Computed values

Crystal  Symmetry  System  measured  Functional  Remark  Result
orthorhombic perovskite silver niobate  Pbcm  -  band gap 2.8 eV (polycrystal, UV-vis absorption)  HSE06  -  calculated energy band gap 3.36 eV
orthorhombic iridium disulfide  Pnma  -  a = 19.791, b = 3.567, c = 5.624 Å (diffraction, on the paper's own axes)  r2SCAN+D4  -  lattice constant a 19.862 Å; lattice constant b 3.570 Å; unit-cell edge length c 5.633 Å
CsCl-type cesium bromide  -  after r2SCAN+rVV10 structural relaxation  band gap 7.3 eV  HSE06 with spin-orbit coupling  -  calculated direct gap E_g^dir 5.58 eV
RuSe2  Pa-3  -  -  revPBE  -  calculated direct gap E_g^dir 0.64 eV
C15 ZrMo2  -  -  formation enthalpy -17.4 kJ/mol, or -0.06011 eV/atom (powder, high-temperature direct synthesis calorimetry)  r2SCAN  -  enthalpy of formation -0.13 eV atom⁻¹
chalcopyrite AgAlSe2  I-42d  -  a = 5.968, c = 10.77 Å (chalcopyrite, 298 K)  r2SCANh  -  lattice constant a 6.000 Å; unit-cell edge length c 10.924 Å
β-NaFeO2-type zinc germanium nitride  -  -  volume 11.40 Å³/atom (diffraction)  OFR2  -  cell volume per atom 11.3 Å³ per atom
tetragonal iridium oxide  P4_2/mnm  -  a = 4.499, c = 3.153 Å (rutile, 300 K, synchrotron powder XRD)  r2SCAN  -  lattice constant a 4.488 Å; unit-cell edge length c 3.163 Å
tetragonal EuIr2Si2  I4/mmm  -  -  BLYP  -  enthalpy of formation -0.89 eV atom⁻¹
cubic Ru2VGe  Fm-3m  -  -  HSE06+D3  -  enthalpy of formation -0.75 eV atom⁻¹
stannite copper cobalt tin sulfide  -  r2SCAN-optimized structure  -  HSE06  -  calculated energy band gap 1.53 eV
spinel zinc gallate  -  -  -  B3LYP  -  calculated direct gap E_g^dir 4.68 eV
Y2C electride  R-3m  -  -  BEEF-vdW  -  enthalpy of formation -0.31 eV atom⁻¹
tetragonal URu2Si2  I4/mmm  -  -  revTPSS  in its own antiferromagnetic order  magnetic moment 0.00 Bohr magnetons per atom
cubic LiCu3TiS4  P-43m  -  -  r2SCAN0  -  enthalpy of formation -1.08 eV atom⁻¹
Ba2BiInSe5  Cmc21  -  -  r2SCAN, corrected for spin-orbit coupling  -  enthalpy of formation -1.41 eV atom⁻¹